Simulation summary

Compound & Symmetry & measured & Functional & Bulk modulus [GPa] \\
\hline
Cd3In2Te6 & C2 & - & r²SCAN+rVV10 & 32 \\
VAl5 & P6_322 & - & r²SCAN & 104 \\
calcium orthovanadate & C2/c & Ca3V2O8 (trigonal whitlockite-related, R3c): bulk modulus = 69 GPa (296 K, high-pressure synchrotron powder XRD) & r²SCAN & 99 \\
Pt2InBi & P-6m2 & - & r²SCAN & 126 \\
ZrSbSe & C2/m & - & r²SCAN+rVV10 & 91 \\
Sr4Al6O12Se & I-43m & - & r²SCAN & 88 \\
Sr2Ag3In & Cm & - & r²SCAN+rVV10 & 48 \\
Rh4GaGe3 & R3 & - & r²SCAN & 145 \\